AgC$_4$As$_3$ in Ima2; r2SCAN+D3(BJ); density: 4.579 g/cm³; mean distance to the nearest neighbour: 1.704 Å; lattice constant a: 7.228 Å; lattice constant b: 9.570 Å; lattice constant c: 7.983 Å; mean distance from the As site to its first shell of neighbours: 1.888 Å
powellite (MoCaO$_4$), shear strain of +2.25% between the [110] and [001] directions; ωB97X; theoretical smallest direct gap: 10.21 eV [observed: unstrained MoCaO4 (I41/a): band gap 4.76 eV (single crystal, optical absorption edge)]
Ir5Al in P4/mmm, on the lattice of Au5Al; LDA (VWN); density of states within about 0.2 eV of the Fermi level: 1.391 states/eV per atom
Ru$_4$TaGe$_3$ in I4/mmm; r²SCAN; density of states within about 0.2 eV of the Fermi level: 0.728 states/eV per atom
Nb5Ru in P4/mmm; PBEsol; volume: 16.7 Å³/atom
cubic CaSiO$_3$ perovskite, P = 6 GPa; rigid-ion Morse (force field); volume: 9.4 Å³/atom [observed: CaSiO3 (P-1) at ambient pressure: volume 13.36 Å³/atom (diffraction)]
h-BN in P6$_3$/mmc, uniaxially strained by -1.2% along [1-100]; GFN1-xTB (tight binding); volume: 9.1 Å³/atom [observed: unstrained BN (P63/mmc): volume 9.04 Å³/atom (diffraction)]
Cr$_2$Nb$_2$TaN$_5$ in Imm2, P = 5 GPa; r²SCAN; density of states within about 0.2 eV of the Fermi level: 0.402 states/eV per atom; spin polarisation near the Fermi level: 1.74 %; largest spin moment on one atom: 2.553 μB
AlSc$_2$AgO$_5$ in P3m1; r2SCAN+rVV10; electron effective mass: 0.61 m_e
Rh$_3$Li$_2$NaO$_6$ in R-3; SCAN0; theoretical band gap: 4.65 eV
C4H6 in C2/m, -2.25% biaxial strain in the (001) plane, other dimensions held; r²SCAN (remark: doubtful); electron effective mass: 0.99 m_e
PtNi2CuCo4 in P4mm; PBEsol (remark: doubtful); shear modulus (Hill average): 108.9 GPa; Poisson's ratio (Hill average): 0.293
PbCuAg$_2$Se$_4$ in I-4; SevenNet-l3i5 (machine-learned potential) (remark: without LO-TO splitting); highest zone-center phonon: 184 cm-1
Zr$_4$CoN$_5$ in I4/m, FM ordering; r²SCAN; formation energy: -1.58 eV/atom
Zn$_2$HgMgTeSe$_3$ in P1; PET-OMAD-S+D3(BJ) (machine-learned potential); energy relative to the Cm order with 67% unlike pairs: -6.337 meV/atom
MoLaN$_3$ in P2$_1$/m, +2% (001) biaxial strain, out-of-plane dimension fixed; GAM; energy relative to the unstrained cell: 8.990 meV/atom; mean in-plane stress, positive in tension: 4.582 GPa